First-principles data

crystal & space group & measured & theory & cell volume per atom [Å³ per atom] \\
\hline
Cs₄RaU₃O₁₂ & No. 42 & - & r2SCAN & 21.1 \\
BaCaSn & No. 62 & - & PBE & 38.4 \\
calcium nitride bromide & No. 166 & - & r2SCAN & 20.4 \\
Tl₃NbSe₄ & No. 217 & - & r2SCAN+rVV10 & 30.3 \\
copper(II) perrhenate & No. 12 & - & r2SCAN & 15.7 \\
Ca5IrSi2 & Fmmm & - & r2SCAN & 26.2 \\
NaV₃Se₄ & No. 12 & - & r2SCAN & 19.3 \\
manganese nickel nitride & No. 11 & Mn3NiN (Pm-3m): volume 11.74 Å³/atom (diffraction) & r2SCAN+rVV10 & 11.5 \\
HfCu2Zn & Fm-3m & - & r2SCAN & 14.3 \\
NiFeO₂F & No. 2 & - & r2SCAN+rVV10 & 10.2 \\
RbAgCl2 & P4/nmm & - & r2SCAN+rVV10 & 28.8 \\
Zn₂TaN₃ & No. 36 & - & PBE & 12.9 \\
2H-tungsten sulfoselenide & - & - & r2SCAN+rVV10 & 19.3 \\
NaLiGeS₃ & No. 9 & - & r2SCAN+rVV10 & 22.1 \\
MgMnCl₄ & No. 13 & - & r2SCAN+U+rVV10 & 22.5 \\
Mg3B2N4 & P42/nnm & - & r2SCAN & 14.8 \\